First-principles data

Nb8Co [I4/mmm] was studied in r2SCAN, where its crystallographic density Dx equals 8.651 g/cm^3, its average nearest-neighbor distance equals 2.765 Å, its a equals 9.675 Å, its c-axis lattice parameter equals 3.290 Å and its mean Nb–neighbor distance (14 nearest neighbors) equals 3.005 Å. Ti3Pt3Ge2Si [P-62m] was studied in r2SCAN, where its crystallographic density Dx equals 10.86 g/cm^3, its average nearest-neighbor distance equals 2.545 Å, its a equals 6.519 Å, its c-axis lattice parameter equals 3.749 Å and its mean Pt–neighbor distance (4 nearest neighbors) equals 2.487 Å. CsKTl2Se4 [I422] was studied in HSE06, where its crystallographic density Dx equals 5.646 g/cm^3, its average nearest-neighbor distance equals 2.918 Å, its a equals 8.533 Å, its c-axis lattice parameter equals 7.244 Å, its mean K–neighbor distance (10 nearest neighbors) equals 3.659 Å and its mean Cs–neighbor distance (10 nearest neighbors) equals 3.659 Å. La2SeS3 [Pc] was studied in HSE06, where its crystallographic density Dx equals 5.291 g/cm^3, its average nearest-neighbor distance equals 2.693 Å, its a equals 8.282 Å, its unit cell dimension b equals 4.149 Å, its c-axis lattice parameter equals 8.274 Å and its ∠(a, c) of the conventional cell equals 90.19 °. Within PBEsol, Gd3Ag3Si2Ge [P-62m] is found to have a crystallographic density Dx of 8.556 g/cm^3, an average nearest-neighbor distance of 2.762 Å, an a of 7.009 Å, a c-axis lattice parameter of 4.216 Å, a mean Si–neighbor distance (9 nearest neighbors) of 2.871 Å and a mean Ge–neighbor distance (9 nearest neighbors) of 2.817 Å. Hf4Si4Te3S [I4mm] was studied in PBEsol, where its crystallographic density Dx equals 8.607 g/cm^3, its average nearest-neighbor distance equals 2.694 Å, its a equals 5.075 Å, its c-axis lattice parameter equals 18.60 Å, its mean S–neighbor distance (5 nearest neighbors) equals 2.850 Å and its mean Te–neighbor distance (5 nearest neighbors) equals 2.998 Å. Fe4Co8InGa3 [Pm-3m] was studied in r2SCAN, where its crystallographic density Dx equals 8.944 g/cm^3, its average nearest-neighbor distance equals 2.454 Å, its a equals 5.740 Å, its mean Ga–neighbor distance (8 nearest neighbors) equals 2.465 Å and its mean In–neighbor distance (8 nearest neighbors) equals 2.550 Å. Nb4Mo2Si3Ge [Amm2] was studied in r2SCAN, where its crystallographic density Dx equals 7.696 g/cm^3, its average nearest-neighbor distance equals 2.526 Å, its a equals 3.547 Å, its unit cell dimension b equals 9.363 Å, its c-axis lattice parameter equals 9.361 Å and its mean Si–neighbor distance (9 nearest neighbors) equals 2.601 Å. Ca8Pd6CuAg [Fmm2] was studied in r2SCAN, where its crystallographic density Dx equals 4.929 g/cm^3, its average nearest-neighbor distance equals 2.858 Å, its a equals 7.944 Å, its unit cell dimension b equals 8.826 Å, its c-axis lattice parameter equals 21.73 Å and its mean Cu–neighbor distance (2 nearest neighbors) equals 2.563 Å. Ta2VFe [Pm-3m] was studied in r2SCAN, where its crystallographic density Dx equals 13.20 g/cm^3, its average nearest-neighbor distance equals 2.661 Å, its a equals 6.178 Å and its mean V–neighbor distance (8 nearest neighbors) equals 2.690 Å. KLi2LaI6 [R3] was studied in PBEsol, where its crystallographic density Dx equals 4.256 g/cm^3, its average nearest-neighbor distance equals 3.025 Å, its a equals 7.836 Å, its c-axis lattice parameter equals 20.98 Å and its mean Li–neighbor distance (6 nearest neighbors) equals 2.999 Å. Within r2SCAN, HfTi3Au4 [Fmm2] is found to have a crystallographic density Dx of 13.16 g/cm^3, an average nearest-neighbor distance of 2.838 Å, an a of 6.063 Å, a unit cell dimension b of 9.318 Å, a c-axis lattice parameter of 9.914 Å and a mean Ti–neighbor distance (12 nearest neighbors) of 2.921 Å. Co2Ni2IrAl5 [C2/m] was studied in r2SCAN, where its crystallographic density Dx equals 7.796 g/cm^3, its average nearest-neighbor distance equals 2.460 Å, its a equals 11.99 Å, its unit cell dimension b equals 4.116 Å, its c-axis lattice parameter equals 5.009 Å and its ∠(a, c) of the conventional cell equals 104.3 °. Sr2Ni2SnSi3 [Cm] was studied in PBEsol, where its crystallographic density Dx equals 5.353 g/cm^3, its average nearest-neighbor distance equals 2.552 Å, its a equals 8.708 Å, its unit cell dimension b equals 8.305 Å, its c-axis lattice parameter equals 8.776 Å and its ∠(a, c) of the conventional cell equals 104.3 °. Within r2SCAN, V2MoFe [Pmma] (remark: doubtful) is found to have a crystallographic density Dx of 7.829 g/cm^3, an average nearest-neighbor distance of 2.551 Å, an a of 4.227 Å, a unit cell dimension b of 3.030 Å, a c-axis lattice parameter of 8.402 Å and a mean Fe–neighbor distance (14 nearest neighbors) of 2.747 Å. Ga4Ge4TeS3 [Pm] was studied in rev-vdW-DF2, where its crystallographic density Dx equals 4.526 g/cm^3, its average nearest-neighbor distance equals 2.426 Å, its a equals 6.699 Å, its unit cell dimension b equals 3.886 Å, its c-axis lattice parameter equals 11.39 Å and its ∠(a, c) of the conventional cell equals 101.2 °. Within r2SCAN, HfNbTa6C4 [Cm] is found to have a crystallographic density Dx of 13.77 g/cm^3, an average nearest-neighbor distance of 2.197 Å, an a of 9.973 Å, a unit cell dimension b of 6.264 Å, a c-axis lattice parameter of 7.367 Å and a ∠(a, c) of the conventional cell of 132.6 °. Within PBEsol, La2Y3GaSe4 [Cm] is found to have a crystallographic density Dx of 6.110 g/cm^3, an average nearest-neighbor distance of 2.881 Å, an a of 13.12 Å, a unit cell dimension b of 5.864 Å, a c-axis lattice parameter of 9.285 Å and a ∠(a, c) of the conventional cell of 134.9 °. LaBi3In4O12 [Pm] was studied in r2SCAN, where its crystallographic density Dx equals 8.476 g/cm^3, its average nearest-neighbor distance equals 2.189 Å, its a equals 5.634 Å, its unit cell dimension b equals 8.179 Å, its c-axis lattice parameter equals 6.026 Å and its ∠(a, c) of the conventional cell equals 90.70 °. Within PBEsol, BeZnSi2As4 [I-4] is found to have a crystallographic density Dx of 4.447 g/cm^3, an average nearest-neighbor distance of 2.310 Å, an a of 5.452 Å, a c-axis lattice parameter of 10.81 Å and a mean Si–neighbor distance (4 nearest neighbors) of 2.371 Å. Within HSE06, SrCa2Mg3O6 [C2/m] is found to have a crystallographic density Dx of 3.800 g/cm^3, an average nearest-neighbor distance of 2.136 Å, an a of 5.629 Å, a unit cell dimension b of 9.907 Å, a c-axis lattice parameter of 5.522 Å and a ∠(a, c) of the conventional cell of 107.2 °. Within r2SCAN+rVV10, Ti2PtSe6 [P-31m] is found to have a crystallographic density Dx of 6.290 g/cm^3, an average nearest-neighbor distance of 2.541 Å, an a of 6.137 Å, a c-axis lattice parameter of 6.189 Å and a mean Ti–neighbor distance (6 nearest neighbors) of 2.554 Å. Within r2SCAN, Sr6SiGeN6 [R3] is found to have a crystallographic density Dx of 4.526 g/cm^3, an average nearest-neighbor distance of 2.162 Å, an a of 9.627 Å, a c-axis lattice parameter of 9.743 Å, a mean Ge–neighbor distance (3 nearest neighbors) of 1.946 Å and a mean Si–neighbor distance (3 nearest neighbors) of 1.767 Å. Within r2SCAN, BaSrPt2Sn6 [Amm2] is found to have a crystallographic density Dx of 8.244 g/cm^3, an average nearest-neighbor distance of 2.842 Å, an a of 6.933 Å, a unit cell dimension b of 6.944 Å, a c-axis lattice parameter of 11.11 Å and a mean Ba–neighbor distance (17 nearest neighbors) of 3.727 Å. La3SbO3 [C2/m] was studied in r2SCAN, where its crystallographic density Dx equals 6.277 g/cm^3, its average nearest-neighbor distance equals 2.496 Å, its a equals 13.88 Å, its unit cell dimension b equals 4.123 Å, its c-axis lattice parameter equals 12.36 Å and its ∠(a, c) of the conventional cell equals 118.7 °. In experiments on it, a = 13.856, b = 4.105, c = 12.343 Å (293 K, X-ray diffraction, on the paper's own axes). Within r2SCAN, Y4SnSbS2 [P2/m] is found to have a crystallographic density Dx of 5.352 g/cm^3, an average nearest-neighbor distance of 2.911 Å, an a of 7.207 Å, a unit cell dimension b of 4.168 Å, a c-axis lattice parameter of 7.232 Å and a ∠(a, c) of the conventional cell of 109.5 °. Within r2SCAN, Nb2Mo4IrRh [Pm] is found to have a crystallographic density Dx of 11.33 g/cm^3, an average nearest-neighbor distance of 2.574 Å, a mean Ir–neighbor distance (12 nearest neighbors) of 2.808 Å and a mean Rh–neighbor distance (12 nearest neighbors) of 2.811 Å. Within HSE06, NaLiCO3 [P63/mmc] is found to have a crystallographic density Dx of 2.076 g/cm^3, an average nearest-neighbor distance of 1.659 Å, an a of 5.062 Å, a c-axis lattice parameter of 6.483 Å, a mean Na–neighbor distance (6 nearest neighbors) of 2.310 Å and a mean Li–neighbor distance (6 nearest neighbors) of 2.538 Å. Within r2SCAN, BaSrTiSnO6 [F-43m] is found to have a crystallographic density Dx of 6.185 g/cm^3, an average nearest-neighbor distance of 2.155 Å, an a of 8.060 Å, a mean Ba–neighbor distance (12 nearest neighbors) of 2.850 Å and a mean Sr–neighbor distance (12 nearest neighbors) of 2.850 Å. In3GaAl2P6 [Cm] was studied in HSE06, where its crystallographic density Dx equals 3.958 g/cm^3, its average nearest-neighbor distance equals 2.409 Å, its a equals 13.32 Å, its unit cell dimension b equals 4.009 Å, its c-axis lattice parameter equals 11.37 Å and its ∠(a, c) of the conventional cell equals 115.3 °. CsAgBr3 [I4/mmm] was studied in r2SCAN, where its crystallographic density Dx equals 4.904 g/cm^3, its average nearest-neighbor distance equals 2.830 Å, its a equals 7.644 Å, its c-axis lattice parameter equals 11.14 Å and its mean Cs–neighbor distance (12 nearest neighbors) equals 3.864 Å. Within HSE06, FeRuAl6 [Pmn2_1] is found to have a crystallographic density Dx of 4.115 g/cm^3, an average nearest-neighbor distance of 2.377 Å, an a of 6.412 Å, a unit cell dimension b of 6.334 Å, a c-axis lattice parameter of 6.335 Å and a mean Fe–neighbor distance (9 nearest neighbors) of 2.450 Å.